First-principles data

HfO2 (P42/nmc)
functional: BLYP
calculated smallest direct gap: 4.624 eV
observed: HfO2 (phase not stated): smallest direct gap 5.9 eV

AsCl<sub>3</sub> (R-3), external pressure of 1 GPa
functional: LDA (VWN)
calculated band gap: 3.4 eV

wurtzite InSb (P63mc), +2.25% shear strain between [0001] and [11-20]
functional: PET-OMat-S (machine-learned potential)
remark: without LO-TO splitting
highest zone-center phonon: 163 cm⁻¹
observed: unstrained InSb (F-43m): highest zone-centre phonon 179.5 cm⁻¹ (300 K, THz-TDS and far-FTIR reflectivity)

SnSiO<sub>4</sub> (P2<sub>1</sub>), +0.5% (010) biaxial strain
functional: PBEsol
remark: doubtful
hole mass (harmonic mean over directions): 4.648 m_e

PtCuAl (P3m1)
functional: PBEsol
density: 11.41 g/cm³
mean distance to the nearest neighbour: 2.546 Å
lattice constant a: 2.809 Å
lattice constant c: 6.082 Å
mean distance from the Pt site to its 12 nearest neighbours: 2.718 Å

KLaHf<sub>2</sub>O<sub>6</sub> (Fm-3m), external pressure of 6 GPa
functional: HSE06@PBE
calculated band gap: 5.0 eV

cubic perovskite BaTiO<sub>3</sub>, +1% axial strain in the [001] direction
functional: rigid-ion Morse (force field)
energy relative to the unstrained cell: 0.512 meV/atom
uniaxial stress, positive in tension: 1.269 GPa

rock-salt KBr (Fm-3m)
functional: GW (G₀W₀@PBE)
calculated smallest direct gap: 7.022 eV
observed: band gap 7.4 eV

Ta<sub>2</sub>WMo<sub>2</sub> (Fmmm), +3% (001) biaxial strain, out-of-plane dimension fixed
functional: rSCAN
density of states within about 0.2 eV of the Fermi level: 0.595 states/eV per atom
energy relative to the unstrained cell: 47.71 meV/atom
mean in-plane stress, positive in tension: 14.45 GPa

MoSSe (P-6m2)
functional: r²SCAN+D3(BJ)
volume: 19 Å³ per atom

NbN (Fm-3m)
functional: PBE
remark: doubtful
density of states within about 0.2 eV of the Fermi level: 0.481 states/eV per atom

SnSi<sub>7</sub> (P-43m), +1% (001) biaxial strain, out-of-plane dimension fixed
functional: LDA
energy relative to the unstrained cell: 2.634 meV/atom
mean in-plane stress, positive in tension: 1.918 GPa

hexagonal Lu<sub>2</sub>O<sub>3</sub>
functional: PBE
volume: 13 Å³ per atom
observed: Lu2O3 (I213): volume 14.02 Å³/atom (diffraction)

Hf<sub>2</sub>ZrTiO<sub>8</sub> (P2), +0.8% axial strain in the [001] direction
functional: PBE
electron effective mass: 0.98 electron masses

C15 ScAl<sub>2</sub>
functional: PBE
lowest optical phonon at the zone centre (negative if imaginary): 158.7 cm⁻¹

PdTi<sub>2</sub>GeSi<sub>2</sub> (P4mm), external pressure of 4 GPa
functional: PBEsol
calculated band gap: 0.0 eV

Si6Ge5C (Cm)
functional: r2SCAN
formation energy: 0.1 eV per atom

BaTi<sub>2</sub>V<sub>2</sub>O<sub>9</sub> (Pmmn)
functional: PBE+U
largest spin moment on one atom: 1.140 μB

Li<sub>2</sub>CrGeO<sub>5</sub> (Pmn2<sub>1</sub>)
functional: r2SCAN
calculated gap between filled and empty bands at the mesh's k-points, which can be wider than the band gap (0 if under 0.1 eV): 0.46 eV

PbZnTe<sub>2</sub> (P3m1)
functional: optB88-vdW
electron effective mass: 0.31 electron masses

wurtzite InN (P6<sub>3</sub>mc)
functional: PBEsol
volume: 16 Å³ per atom
observed: volume 15.39 Å³/atom (diffraction)

alpha-AlF<sub>3</sub> (R-3c), cell parameters taken from GaF<sub>3</sub>
functional: optB88-vdW
electron effective mass: 1.02 electron masses

Ga<sub>3</sub>NAs<sub>2</sub> (I-4m2)
functional: r2SCAN
volume: 18 Å³ per atom

SnMoSTe<sub>3</sub> (P3m1)
functional: rev-vdW-DF2
formation energy: -0.2 eV per atom